Computed values

Task: estimate the PET-OMat-S (machine-learned potential) result for intermetallic Cu3PtAl12 [#229].
Answer: bulk modulus 106 GPa

Q: What does PET-OMAD-S (machine-learned potential) give for intermetallic Hf5Zr [#187]?
A: The bulk modulus is 101 GPa.

Q: What does MACE-MPA-0 (machine-learned potential) give for NbTi3CN3 [#8]?
A: The bulk modulus is 265 GPa.

Q: What does GGA-PBE give for the gold copper antimonide AuCuSb2 [#164]?
A: The bulk modulus is 80 GPa.

Q: What does SevenNet-l3i5 (machine-learned potential) give for Ga5AlPN5 [Cm]?
A: The bulk modulus is 137 GPa.

Task: estimate the SevenNet-l3i5 (machine-learned potential) result for the titanium zirconium niobium silicide Ti2ZrNbSi8 [#8].
Answer: bulk modulus 152 GPa

Task: estimate the PET-OMAD-S (machine-learned potential) result for cubic GaAs.
Answer: bulk modulus 64 GPa
As measured, it has a bulk modulus of 74.8 GPa (zincblende).

Q: What does MACE-MPA-0+D3(BJ) (machine-learned potential) give for Sn2GeSiO8 [#47]?
A: The bulk modulus is 218 GPa.

Q: What does PET-OMat-S (machine-learned potential) give for the tantalum tungsten molybdenum silicide Ta2WMoSi8 [#35]?
A: The bulk modulus is 191 GPa.

Q: What does r2SCAN meta-GGA give for Mn2V2O7 [C2/m]?
A: The bulk modulus is 116 GPa.

Q: What does MACE-MPA-0 (machine-learned potential) give for Li4H8O4IBr2Cl [#6]?
A: The bulk modulus is 23 GPa.

Q: What does GGA-PBE give for intermetallic NbMo5 [#10]?
A: The bulk modulus is 244 GPa.

Task: estimate the r2SCAN meta-GGA result for the tin germanide Sn3Ge5 [#215].
Answer: bulk modulus 57 GPa

Task: estimate the GGA-PBEsol result for MgSiO3 [#161].
Answer: bulk modulus 233 GPa
Measurements on MgSiO3 (perovskite, Pnma) find a bulk modulus of 260 GPa (isothermal, pressure derivative assumed 4.0, static compression).

Q: What does PET-OMat-S (machine-learned potential) give for rock-salt ZrN [Fm-3m]?
A: The bulk modulus is 239 GPa.
As measured, it has a bulk modulus of 248 GPa.

Q: What does PET-OMat-S (machine-learned potential) give for Ta3Hf2CN4 [#8]?
A: The bulk modulus is 273 GPa.

Q: What does PET-OMat-S (machine-learned potential) give for SnGe4C [Cm]?
A: The bulk modulus is 63 GPa.

Task: estimate the MACE-MPA-0 (machine-learned potential) result for intermetallic YPtZn [#107].
Answer: bulk modulus 92 GPa

Task: estimate the GGA-PBEsol result for zinc blende CdS [#216].
Answer: bulk modulus 62 GPa
Experiment gives CdS (P63mc) a bulk modulus of 59 GPa.

Task: estimate the GGA-PBEsol result for the tungsten molybdenum carbide WMoC [#156].
Answer: bulk modulus 313 GPa

Q: What does SevenNet-0 (machine-learned potential) give for Al2In2BP5 [Cm]?
A: The bulk modulus is 82 GPa.

Q: What does MACE-MPA-0 (machine-learned potential) give for the copper aluminum indium oxide Cu3AlIn2O6 [#12]?
A: The bulk modulus is 131 GPa.

Q: What does GGA-PBE give for the aluminum indium gallium nitride Al2InGa3N6 [#12]?
A: The bulk modulus is 208 GPa.

Task: estimate the PET-OMAD-S (machine-learned potential) result for the hafnium indium carbide HfInC2 [#10].
Answer: bulk modulus 183 GPa